Simulation summary

PBEsol predicts that BaRhCoP<sub>2</sub> (I-4m2, no. 119) (at the lattice parameters of BaRhCoAs<sub>2</sub>) (remark: without LO-TO splitting) has an ω<sub>max</sub>(Γ) of 363 cm⁻¹.

LDA predicts that Li<sub>2</sub>PdAl (F-43m, no. 216) (at the lattice parameters of Li<sub>2</sub>PdIn) has a D(E) averaged from about 0.2 eV below to about 0.2 eV above E<sub>F</sub> of 0.395 states/eV per atom and an average v<sub>F</sub> of 8.084 10⁵ m/s.

PET-OMAD-S (machine-learned potential) predicts that LaGaSe<sub>2</sub> (P2<sub>1</sub>/m, no. 11) has a Hill shear modulus of 27.74 GPa, a polycrystalline Young's modulus (Hill) of 70.01 GPa, a Poisson's ratio (Voigt–Reuss–Hill average) of 0.262, a speed of sound (longitudinal, polycrystalline) of 3.684 km/s, an aggregate shear-wave velocity V<sub>S</sub> of 2.092 km/s and a θ<sub>D</sub> from elastic constants of 240.1 K.

PBEsol gives La<sub>2</sub>Zn<sub>2</sub>GeIn (Amm2, no. 38) a V/N of 24 A^3/atom.

PBEsol gives SnHgS<sub>2</sub> (P3m1, no. 156) (+1.5% uniaxial deformation along [11-20], cell otherwise fixed) (remark: doubtful: it relaxed to a cell whose proportions differ from the given one's by over 8%; without LO-TO splitting) an ω<sub>max</sub>(Γ) of 337 cm⁻¹.

PBEsol predicts that Ta3NbN4O4 (P1) has a V/N of 11 A^3/atom.

mBEEF predicts that MgPtPdGe (Pmmm, no. 47) has a calculated electronic band gap of 0.0 eV.

SevenNet-l3i5 (machine-learned potential) predicts that Ti<sub>3</sub>Pt<sub>2</sub>PdGa<sub>2</sub>Al (Amm2, no. 38) has a formation energy per atom of -0.8 eV/atom.

HSE06 gives Nb2VRh (P4/mmm) (remark: doubtful: it includes the strain energy of another functional's geometry) a formation energy per atom of -0.3 eV/atom.

PET-OMat-S (machine-learned potential) predicts that BaSrPdAg (F-43m, no. 216) (remark: without LO-TO splitting) has an ω<sub>max</sub>(Γ) of 109 cm⁻¹.

LDA gives TaWNb<sub>2</sub>P<sub>4</sub> (Fmm2, no. 42) a formation energy per atom of -0.9 eV/atom.

Hartree-Fock predicts that alpha-O (C2/m) (at 4.5 GPa) has a net magnetic moment μ of 1.0 μB/atom.

rVV10 predicts that WTe2 (P-6m2) has a V/N of 27 A^3/atom.

r²SCAN gives BaScAl (P4/nmm) a formation energy per atom of -0.2 eV/atom.

As measured, AgInTe2 (I-42d) has a formation enthalpy of -115.1 kJ/mol (powder, 298 K, solid-state EMF at 420-489 K). PBEsol gives chalcopyrite silver indium telluride a formation energy per atom of -0.2 eV/atom.

HSE06 gives TaPd<sub>2</sub> (Cmcm, no. 63) (+1.6% (001) biaxial strain, out-of-plane dimension fixed) (remark: doubtful) a D(E) averaged from about 0.2 eV below to about 0.2 eV above E<sub>F</sub> of 0.325 states/eV per atom, an energy relative to the unstrained structure of 12.92 meV per atom and a mean biaxial stress (tension positive) of 7.890 GPa.